Calculated properties

Mg2MnP2 in Fdd2 | DFT-r2SCAN | net magnetic moment: 0.00 μB/atom
tetragonal Ga4Pt9Mn6 in P4/mmm | DFT-r2SCAN | lead of the best altermagnetic order over the best other: 5.5 meV per magnetic atom | mean altermagnetic splitting: 0.203 eV | largest altermagnetic splitting: 1.00 eV | spin polarisation of a current along its best direction: 15 %
SrGeO3 in Pm-3m | DFT-HSE06 | computed band gap: 2.13 eV; vs lab value: band gap 2.7 eV (cubic perovskite)
monoclinic AlSbI6 in C2/m | r²SCAN+D4 | net magnetic moment: 0.00 μB/atom
tetragonal Bi2YO4Cl in P4/mmm | DFT-HSE06 | computed least direct gap: 2.87 eV | density: 7.54 g/cm³ | energy above competing phases: -76 meV/atom
orthorhombic ZnEuCsO3 in Cmcm | DFT-r2SCAN (remark: the magnetic order is undecided) | largest atomic moment: 6.00 μB | magnetisation: 0.62 T | lead of parallel spins over the best other order: 0.0 meV per magnetic atom
monoclinic LiBF4 (lithium borofluoride) in Cc | DFT-r2SCAN | formation energy: -3.16 eV/atom; vs lab value: LiBF4 (P3121): formation enthalpy -1838.4 kJ/mol (298 K)
double perovskite ScBa2SbO6 | DFT-r2SCAN | bulk modulus: 154 GPa
Lu3SbF12 in R3 | DFT-HSE06 | computed least direct gap: 6.81 eV
rhombohedral Al2MgTe4 in R-3m | HSEsol | computed least direct gap: 1.46 eV | density: 4.55 g/cm³ | energy above competing phases: 30 meV/atom
monoclinic CoKCl4 in C2/c | r²SCAN+rVV10 | formation energy: -1.36 eV/atom
orthorhombic HgAu3Rb2 in Pmma | DFT-r2SCAN | density: 9.10 g/cm³ | energy above competing phases: 28 meV/atom | cohesive energy: 2.32 eV/atom | states at Fermi level: 0.27 per eV per atom
orthorhombic Ni3CaP6 in Pmma | DFT-r2SCAN | net magnetic moment: 0.00 μB/atom
tetragonal HgCs2Te2 in I4/mmm, ISPIN = 1 | DFT-PBE | computed band gap: 1.61 eV
monoclinic FeCoF6 in P2/m, transition: Néel | r²SCAN+U fit to orders, Monte Carlo | Néel temperature by the fit to orders: 559 K
orthorhombic Hg2GeO4 in Fddd | r²SCAN+U | density: 8.60 g/cm³ | energy above competing phases: 2 meV/atom